Simulation summary

Calculations on ordered Ge0.25Si0.75 (Pmc2_1) with r²SCAN yield a volume of 20.7 Å3/atom.
With r²SCAN, we obtain for TiO2 (titanium dioxide) (Pnma) a volume of 16.7 Å3/atom. In experiments on TiO2 (P42/mnm), the volume is 10.41 Å³/atom (diffraction).
Calculations on moganite (silica) (C2/c) with r²SCAN yield a volume of 12.6 Å3/atom. As measured, it has a volume of 12.67 Å³/atom (298 K, diffraction).
With PET-OMat-S (machine-learned potential), we obtain for NiTi2 (Fm-3m) a volume of 16.6 Å3/atom. Measurements on NiTi2 (Fd-3m) find a volume of 15.11 Å³/atom (diffraction).
Calculations on NaLiAg6I8 (F-43m) with GGA-PBEsol yield a volume of 34.7 Å3/atom.
With GGA-PBE, we obtain for Ta5NbC6 (C2/m) a volume of 11.2 Å3/atom.
With GGA-PBE, we obtain for MgCd2Ag3 (P-3m1) a volume of 19.1 Å3/atom.
Calculations on Zn3STe2 (I-4m2) with Stillinger-Weber (force field) yield a volume of 25.5 Å3/atom.